DFT results

| crystal | symmetry | functional | atomic volume [A^3/atom] | expt. |
|---|---|---|---|---|
| RbAgHfTe3 | P21/m | DFT-PBEsol | 31.3 | volume = 31.51 Å³/atom (diffraction) |
| ordered Ga₀.₅In₀.₅Sb | Cm | DFT (r2SCAN) | 25.6 | - |
| AlAs₂Ga₂InSb₂ | Pm | PET-MAD-S 1.6 (machine-learned potential) | 27.2 | - |
| nickeline (nickel monoarsenide) | P6₃/mmc | DFT (r2SCAN) | 14.1 | volume = 14.07 Å³/atom (diffraction) |
| BrCl₂CsSc | P4/mmm | PET-MAD-S 1.6 (machine-learned potential) | 28.7 | - |
| Nb8CN5 | C222 | DFT (LDA) | 11.6 | - |
| ordered AgAl₀.₂₅In₀.₇₅ | P6̄m2 | DFT-PBE | 20.4 | - |
| HgCdSe2 | P3m1 | Stillinger-Weber (force field) | 27.9 | - |
| CdHgTe₃Zn | Imm2 | DFT (r2SCAN) | 33.0 | - |
| LaScTe₃ | P3m1 | PET-MAD-S 1.6+D3(BJ) (machine-learned potential) | 39.0 | - |
| In3AsSb2 | Imm2 | MACE-MPA-0 (machine-learned potential) | 33.9 | - |
| Cu2InScO4 | P-3m1 | r²SCAN+D3(BJ) | 13.0 | - |